[r2SCAN+rVV10] Rh₂Bi₅ (space group No. 15): volume = 24.6 Å3/atom
[r2SCAN+rVV10] PH2F3 (space group Cmc21): volume = 10.8 Å3/atom
[r2SCAN+rVV10] Cs₇Fe₄Te₈ (space group No. 9): volume = 40.3 Å3/atom [expt.: Cs7Fe4Te8 (C2/c): volume = 40.75 Å³/atom (diffraction)]
[DFT-r2SCAN] Rh₅CuIn₆ (space group No. 10): volume = 16.5 Å3/atom
[DFT-r2SCAN] La₂NiCu (space group No. 38): volume = 24.1 Å3/atom
[r2SCAN+U] Na₃Yb₂CrO₆ (space group No. 12): volume = 12.2 Å3/atom
[r2SCAN+rVV10] CsBeCrTe3 (space group Cmcm): volume = 30.2 Å3/atom
[r2SCAN+U] MgNi(TeO₃)₂ (space group No. 15): volume = 12.4 Å3/atom
[r2SCAN+U] Cs₂TlNi₂F₇ (space group No. 139): volume = 16.5 Å3/atom
[DFT-r2SCAN] CaFeSi₃ (space group No. 107): volume = 16.0 Å3/atom
[r2SCAN+rVV10] GaTaOBr4 (space group C2): volume = 25.8 Å3/atom
[DFT-r2SCAN] Sr4PdTi3O12 (space group P-1): volume = 11.9 Å3/atom